We ran DFT-PBEsol on vanadium molybdenum oxide (V2MoO6) (P-31m) (+3.6% biaxial strain in the (0001) plane) and found that its average volume per atom is 10 Å^3/atom.
When Pd (Im-3m) is calculated with DFT-PBEsol, the average volume per atom is 15 Å^3/atom. In experiments on Pd (Fm-3m), the volume is 14.71 Å³/atom (diffraction).